Computed values

Compound, Symmetry, Case, observed, Theory, Remark, Result
GeHfO7Y2, "Cm, monoclinic", at 10 GPa, -, r²SCANh, -, calculated smallest direct gap 4.089 eV
HfLa2O6Pb, "R-3, rhombohedral", (0001) in-plane biaxial strain of +1.5%, -, DFT-PBE, -, "energy relative to the unstrained cell 5.650 meV/atom; mean in-plane stress, positive in tension 3.797 GPa"
Swarts reagent, "Fm-3m, cubic", -, SbF3 (Ama2): optical gap = 4.3 eV (UV-vis-NIR absorption edge), GW (G0W0 from PBE), -, calculated band gap 4.8 eV
Cu2HfIn2O8Sn, "Imm2, orthorhombic", -, -, DFT-PBEsol, -, formation energy -1.6 eV/atom
ordered Ta0.25Nb0.75N, "Pmm2, orthorhombic", (001) in-plane biaxial strain of -1%, -, DFT-PBE, -, lattice constant a 2.950 Å; lattice constant b 5.525 Å; lattice constant c 5.195 Å; density 10.11 g/cm³; mean distance to the nearest neighbour 2.199 Å; shortest distance from Nb to its first shell of neighbours 2.197 Å
tetragonal hafnium dioxide, -, under uniaxial strain of -0.8% in the [100] direction, -, vdW-DF2, -, "energy relative to the unstrained cell 0.294 meV/atom; uniaxial stress, positive in tension -1.438 GPa"
Pt3Cd3Ga2, Pmm2, -, -, DFT-r2SCAN, doubtful: it includes the strain energy of another functional's geometry, formation energy -0.3 eV/atom
MgS2, "R-3m, rhombohedral", "+3% shear, axes [0001] and [1-100]", -, DFT-PBEsol, -, calculated smallest direct gap 1.014 eV